Computed values

lanthanum iron aluminum oxide (La2FeAlO6) (space group No. 148), +1.6% (0001) biaxial strain | PBEsol | unit-cell parameter a 5.449 Å
ordered Cd0.5Hg0.5Se0.25Te0.75 (space group No. 6) | PBEsol | unit-cell parameter a 7.840 Å | b-axis lattice constant 4.540 Å | c-axis length 7.852 Å | calculated density 6.852 g/cc | mean nearest-neighbour (NN) spacing 2.732 Å | lattice angle β of the conventional cell 109.4 deg
intermetallic Na2MgSn (space group No. 194), +3% (0001) biaxial strain | PBEsol | unit-cell parameter a 5.170 Å | c-axis length 9.882 Å | calculated density 2.744 g/cc | mean nearest-neighbour (NN) spacing 3.120 Å | shortest center-to-vertex distance in the Sn coordination polyhedron 2.985 Å | distance from Sn to its farthest first-shell neighbor 2.985 Å; vs experiment: unstrained Na2MgSn (P63/mmc): a = 5.049, c = 10.095 Å (single crystal, single-crystal X-ray diffraction)
wurtzite MgO (space group P63mc) | PBEsol | unit-cell parameter a 3.302 Å | c-axis length 5.022 Å | calculated density 2.822 g/cc | mean nearest-neighbour (NN) spacing 1.976 Å | shortest center-to-vertex distance in the Mg coordination polyhedron 1.976 Å | distance from Mg to its farthest first-shell neighbor 1.994 Å; vs experiment: MgO (periclase, cubic, Fm-3m): density = 3.6 g/cm³
barium zirconium hafnium oxide (Ba3ZrHf2O9) (space group No. 123) | PBEsol | unit-cell parameter a 4.158 Å | c-axis length 12.48 Å | calculated density 7.731 g/cc | mean nearest-neighbour (NN) spacing 2.247 Å | shortest center-to-vertex distance in the O coordination polyhedron 2.068 Å | distance from O to its farthest first-shell neighbor 2.099 Å
ordered PbHf0.5Zr0.5O3 (space group No. 160), +1.2% (11-20) biaxial strain | PBE | unit-cell parameter a 5.947 Å | c-axis length 14.90 Å | calculated density 8.605 g/cc | mean nearest-neighbour (NN) spacing 2.127 Å | shortest center-to-vertex distance in the Zr coordination polyhedron 2.050 Å | distance from Zr to its farthest first-shell neighbor 2.243 Å
titanium tin sulfide (TiSn3S8) (space group No. 166), +2.25% (0001) biaxial strain | PBEsol | unit-cell parameter a 7.488 Å | c-axis length 17.03 Å | calculated density 3.979 g/cc | mean nearest-neighbour (NN) spacing 2.503 Å | shortest center-to-vertex distance in the Sn coordination polyhedron 2.579 Å | distance from Sn to its farthest first-shell neighbor 2.594 Å
scheelite hafnium germanate | r2SCAN | unit-cell parameter a 4.847 Å | c-axis length 10.48 Å | calculated density 8.503 g/cc | mean nearest-neighbour (NN) spacing 1.833 Å | shortest center-to-vertex distance in the Hf coordination polyhedron 2.119 Å | distance from Hf to its farthest first-shell neighbor 2.248 Å; vs experiment: a = 4.849 Å (scheelite, X-ray diffraction)
In3N2P (space group No. 8) | PBE | unit-cell parameter a 14.00 Å | b-axis lattice constant 3.773 Å | c-axis length 9.020 Å | calculated density 5.849 g/cc | mean nearest-neighbour (NN) spacing 2.255 Å | lattice angle β of the conventional cell 106.0 deg
FeNiSi2O6 (space group No. 15) | PBE+U | unit-cell parameter a 9.646 Å | b-axis lattice constant 9.006 Å | c-axis length 5.121 Å | lattice angle β of the conventional cell 104.8 deg
YIn4N5 (space group I4/m) | r2SCAN | unit-cell parameter a 7.404 Å | c-axis length 4.776 Å | calculated density 7.842 g/cc | mean nearest-neighbour (NN) spacing 2.289 Å | shortest center-to-vertex distance in the In coordination polyhedron 2.269 Å | distance from In to its farthest first-shell neighbor 2.389 Å
Hf2N2O (space group No. 139), under 4.5 GPa pressure | PBEsol | unit-cell parameter a 3.933 Å | c-axis length 10.78 Å | calculated density 7.988 g/cc | mean nearest-neighbour (NN) spacing 2.000 Å | avg. NN distance at the Hf site (5 neighbors) 2.074 Å